| compound | symmetry | method | average volume per atom [Å^3/atom] | measured |
|---|---|---|---|---|
| BiF3 | R-3 | r2SCAN+D4 | 22 | BiF3 (Fm-3m): volume 12.09 Å³/atom (295 K, diffraction) |
| Ni4Ga3Al | R3 | DFT (r2SCAN) | 12 | - |
| Li2N3Cl | Pmc21 | DFT-PBE | 20 | - |
| PbLi2SiS4 | I-42m | hybrid DFT (HSE06) | 20 | - |
| Cd3SbSe4I | P63mc | r2SCAN+D4 | 30 | - |
| TlK3S2 | Pn-3m | DFT (r2SCAN) | 33 | - |
| NaAg3Bi2O6 | C2/c | DFT (r2SCAN) | 17 | - |
| CONBr | Cm | r2SCAN+rVV10 | 18 | - |
| HfNa2Se3 | C2/m | DFT-PBE | 24 | - |
| B4H4S6 | P-1 | r2SCAN+D4 | 17 | - |
| natisite-type lithium titanosilicate | - | r2SCAN+U | 10 | - |
| CuAu-type CGSe | - | DFT (r2SCAN) | 22 | CuGaSe2 (I-42d): volume 21.76 Å³/atom (293 K, diffraction) |
| Eu4PBr5 | C2/m | r2SCAN+rVV10 | 33 | - |
| rubidium hexaboride | Pm-3m | DFT (r2SCAN) | 11 | - |
| Zn3RbSb3 | Fmmm | r2SCAN+rVV10 | 30 | - |
| AgOsO3 | Pnma | DFT (r2SCAN) | 11 | - |
| barium beryllium fluoride | I41/a | DFT (r2SCAN) | 14 | BaBeF4 (Pnma): volume 13.59 Å³/atom (diffraction) |
| Mn2Co2O3S | C2 | DFT (r2SCAN) | 13 | - |
| In2BeS4 | I-42m | hybrid DFT (HSE06) | 23 | - |
| Zr2Na4Si3O12 | R-3c | DFT (r2SCAN) | 13 | volume 12.56 Å³/atom (diffraction) |
| PtLi2Si3 | P63/mmc | DFT (r2SCAN) | 14 | - |
| Mn2SrO4 | Ama2 | DFT-PBEsol | 12 | - |
| AlCuMg2Ge2 | P-4m2 | DFT-PBE | 18 | - |
| CuInSnS4 | Imma | DFT (r2SCAN) | 21 | - |